Computed values

According to PBEsol+SOC, SrRuFeO6 (P-31c) (-3% biaxial strain in the (0001) plane) (remark: doubtful: the cells may be in different spin or electronic states, so their differences needn't come from the stated change) has a maximum local spin moment of 1.831 μ_B and a magnitude of the largest atomic orbital magnetic moment of 0.075 μ_B. At the r²SCAN level, MnGe₂SSe₂ (#44) shows a maximum local spin moment of 4.424 μ_B. According to LDA (VWN), CsTmS₂ (#166) has a maximum local spin moment of 1.629 μ_B. At the HSE level, BaLaFeRuO6 (P-42c) (remark: doubtful) shows a maximum local spin moment of 4.192 μ_B. At the r²SCAN level, CeAg2In (P42/mmc) shows a maximum local spin moment of 0.896 μ_B. In experiments on CeAg2In (L21 Heusler, Fm-3m), the ordered moment is 0.95 μB (for Ce, 2 K, neutron diffraction). According to r²SCAN, NaFeBi2O6 (R3) has a maximum local spin moment of 4.070 μ_B. According to HISS, Cr2InTaO6 (R3) (remark: doubtful: differences from other cells or methods may come from unequal k-meshes, smearings or other settings) has a maximum local spin moment of 3.968 μ_B. At the r2SCAN+SOC level, NaCrSe2 (P-3m1) shows a maximum local spin moment of 3.132 μ_B and a magnitude of the largest atomic orbital magnetic moment of 0.003 μ_B. Experiment gives NaCrSe2 (R-3m) an ordered moment of 2.36 μB (for Cr, powder neutron diffraction). According to r²SCAN, Cr₂AgSe₄ (#227) (up-up-down-down spin configuration) has a maximum local spin moment of 3.004 μ_B and a magnetic energy difference ΔE vs. the FM-start calculation of 107.4 meV per Cr atom. According to HSE, ZnCuMo₂O₈ (#2) (under 4 GPa pressure) has a maximum local spin moment of 0.744 μ_B. At the MS-PBEl level, VRhPd₆ (#123) (remark: doubtful: the cells may be in different spin or electronic states, so their differences needn't come from the stated change) shows a maximum local spin moment of 1.568 μ_B. According to TASK, Ba₃HfMn₂O₉ (#164) (+4.5% shear, axes [0001] and [112̄0]) has a maximum local spin moment of 3.079 μ_B. According to r2SCAN+rVV10, CrSiO3 (Pmma) (spins parallel) has a maximum local spin moment of 3.691 μ_B. At the MGGAC level, MnHgF₂ (#12) shows a maximum local spin moment of 4.641 μ_B. According to HSE, Cr₂OTeBr₂ (#59) (under 1 GPa pressure) has a maximum local spin moment of 3.295 μ_B. According to LDA, KWOsO₆ (#149) has a maximum local spin moment of 1.252 μ_B. According to GGA-PBEsol, RbVBr₃ (#194) ([11̄00] axis strained uniaxially by -1.5%) has a maximum local spin moment of 2.589 μ_B, a strain-induced change in total energy of 0.608 meV atom⁻¹ and a uniaxial stress (+ tensile, − compressive) of -0.412 GPa. Experimentally, unstrained RbVBr3 (P63/mmc) has an ordered moment of 1.53 μB (for V, neutron diffraction). At the r²SCAN level, CuSO4 (I-4) (on the lattice of AgSO4) shows a maximum local spin moment of 0.703 μ_B. Experimentally, unstrained CuSO4 (Pnma) has an ordered moment of 1 μB (for Cu, roughly, by neutron diffraction). At the WC level, LiLa2RuO6 (P21/c) shows a maximum local spin moment of 1.793 μ_B. As measured, it has an ordered moment of 2.2 μB (powder, for Ru, neutron diffraction). At the HSE06+D3(BJ) level, V₂S₃Se (#156) (using the Cr₂S₃Se cell parameters) shows a maximum local spin moment of 1.088 μ_B. At the r²SCAN level, Pu₂SOF₂ (#115) shows a maximum local spin moment of 5.037 μ_B. According to HSE, BaCaMnO₄ (#107) ([001] axis strained uniaxially by +1.5%) has a maximum local spin moment of 2.703 μ_B. According to HSE, SrCaIrGaO6 (Cm) (+2% uniaxial strain along [001]) has a maximum local spin moment of 1.237 μ_B. At the LDA (VWN) level, Ge₂MnSe₄ (#12) (magnetic ordering: UUD) shows a maximum local spin moment of 3.017 μ_B.